Formula; Symmetry; Method; Remark; Result; experiment
GeTaF7; P21/m; HSE06; -; "theoretical smallest valence-to-conduction band separation at the same k-point 5.91 eV; theoretical electronic band gap Eg with SOC included 5.80 eV; theoretical SOC-corrected minimum direct gap 5.85 eV"; -
Mg7Ba2H18; P-1; r2SCAN; -; theoretical smallest valence-to-conduction band separation at the same k-point 4.61 eV; -
AgSbO3; C2/m; HSE06; -; "theoretical smallest valence-to-conduction band separation at the same k-point 1.74 eV; theoretical electronic band gap Eg with SOC included 1.71 eV; theoretical SOC-corrected minimum direct gap 1.71 eV"; "AgSbO3 (Fd-3m): band gap = 2.3 eV (powder, spectroscopic ellipsometry); AgSbO3 (phase not stated): band gap = 2.3 eV"
TiMnLi4O6; C2; HSE06; -; theoretical smallest valence-to-conduction band separation at the same k-point 4.29 eV; -
VZnNaO4; I-4; HSE06; -; "theoretical smallest valence-to-conduction band separation at the same k-point 5.10 eV; theoretical electronic band gap Eg with SOC included 4.89 eV"; -
Ba6AmO8; Fm-3m; HSE06; -; theoretical smallest valence-to-conduction band separation at the same k-point 2.58 eV; -
UK2GeS4; P2/m; HSE06; -; theoretical smallest valence-to-conduction band separation at the same k-point 2.40 eV; -
ordered Mg0.5Zn0.5Se; Pmc21; HSE06; -; "theoretical smallest valence-to-conduction band separation at the same k-point 3.00 eV; theoretical electronic band gap Eg with SOC included 2.87 eV; theoretical SOC-corrected minimum direct gap 2.87 eV"; -
Be2Si2AsP3; C2; GW (G0W0@r²SCAN); -; "theoretical smallest valence-to-conduction band separation at the same k-point 2.05 eV; quasiparticle renormalization factor Z at the VBM 0.78; Z_CBM 0.80; theoretical electronic band gap Eg with SOC included 1.90 eV; theoretical SOC-corrected minimum direct gap 2.01 eV"; -
V4Ag3O12; P1; HSE06; -; theoretical smallest valence-to-conduction band separation at the same k-point 0.81 eV; -
Pu2Cs2O7; C2/m; r²SCAN+U; -; "theoretical smallest valence-to-conduction band separation at the same k-point 1.45 eV; theoretical electronic band gap Eg with SOC included 1.23 eV"; -
C12H12FNO3; P-1; HSE06; -; "theoretical smallest valence-to-conduction band separation at the same k-point 3.21 eV; theoretical electronic band gap Eg with SOC included 3.21 eV"; -
GdTlNa2O4; Fmmm; HSE06; -; "theoretical smallest valence-to-conduction band separation at the same k-point 2.21 eV; theoretical electronic band gap Eg with SOC included 2.17 eV"; -
K3Pm2SmTe6; C2/m; r²SCAN+rVV10; 4f levels left out; "theoretical smallest valence-to-conduction band separation at the same k-point 2.06 eV; theoretical electronic band gap Eg with SOC included 1.20 eV; theoretical SOC-corrected minimum direct gap 1.94 eV"; -
Mg4CsAsP2; P4/mmm; r²SCAN+rVV10; -; theoretical smallest valence-to-conduction band separation at the same k-point 1.73 eV; -
Fr2CO3·3H2O; P2/c; r2SCAN; -; "theoretical smallest valence-to-conduction band separation at the same k-point 4.42 eV; theoretical electronic band gap Eg with SOC included 4.35 eV; theoretical SOC-corrected minimum direct gap 4.42 eV"; -
PtF3; R-3; HSE06; -; theoretical smallest valence-to-conduction band separation at the same k-point 2.79 eV; -
C14H16N4O3; P-1; HSE06; -; "theoretical smallest valence-to-conduction band separation at the same k-point 3.35 eV; theoretical electronic band gap Eg with SOC included 3.34 eV"; -
SiSeS; Ima2; GW (G0W0@r²SCAN); -; "theoretical smallest valence-to-conduction band separation at the same k-point 4.37 eV; quasiparticle renormalization factor Z at the VBM 0.78; Z_CBM 0.81; theoretical electronic band gap Eg with SOC included 4.17 eV; theoretical SOC-corrected minimum direct gap 4.37 eV"; -
titanite-type AlCaSiO4F; -; GW (G0W0@r²SCAN); -; "theoretical smallest valence-to-conduction band separation at the same k-point 8.85 eV; quasiparticle renormalization factor Z at the VBM 0.81; Z_CBM 0.87"; -
HoSrRbBr6; P-31c; HSE06; 4f levels left out; theoretical smallest valence-to-conduction band separation at the same k-point 5.96 eV; -
InNdPbCl6; P-31c; HSE06; 4f levels left out; theoretical smallest valence-to-conduction band separation at the same k-point 4.33 eV; -
RhBa6P2Br3; C2/m; HSE06; -; "theoretical smallest valence-to-conduction band separation at the same k-point 2.01 eV; theoretical electronic band gap Eg with SOC included 1.99 eV"; -
TiBaS3; Cc; r2SCAN; -; theoretical smallest valence-to-conduction band separation at the same k-point 0.66 eV; TiBaS3 (quasi-1D hexagonal, P63cm): band gap = 0.35 eV (polarised infrared transmission)
C6H6ClO2PSn; P-1; HSE06; -; "theoretical smallest valence-to-conduction band separation at the same k-point 4.64 eV; theoretical electronic band gap Eg with SOC included 4.55 eV; theoretical SOC-corrected minimum direct gap 4.64 eV"; -
RhMnKCl6; P312; HSE06; -; theoretical smallest valence-to-conduction band separation at the same k-point 3.28 eV; -
AlAgTeS; Cc; GW (G0W0@r²SCAN); -; "theoretical smallest valence-to-conduction band separation at the same k-point 2.70 eV; quasiparticle renormalization factor Z at the VBM 0.78; Z_CBM 0.80; theoretical electronic band gap Eg with SOC included 2.66 eV; theoretical SOC-corrected minimum direct gap 2.66 eV"; -
Rb3TmNb2O8; P-3m1; HSE06; 4f levels left out; theoretical smallest valence-to-conduction band separation at the same k-point 6.09 eV; -
ordered Mg0.5Cd0.5Se; I-42d; HSE06; -; "theoretical smallest valence-to-conduction band separation at the same k-point 2.57 eV; theoretical electronic band gap Eg with SOC included 2.44 eV; theoretical SOC-corrected minimum direct gap 2.44 eV"; -
C8H16Cl2O4Pu; P-1; r²SCAN+rVV10; -; "theoretical smallest valence-to-conduction band separation at the same k-point 1.49 eV; theoretical electronic band gap Eg with SOC included 1.41 eV"; -
CoTeO3; Pnma; HSE06; -; "theoretical smallest valence-to-conduction band separation at the same k-point 3.87 eV; theoretical electronic band gap Eg with SOC included 3.82 eV"; -
UPbSr2S6; R3; HSE06; -; "theoretical smallest valence-to-conduction band separation at the same k-point 1.71 eV; theoretical electronic band gap Eg with SOC included 1.05 eV; theoretical SOC-corrected minimum direct gap 1.42 eV"; -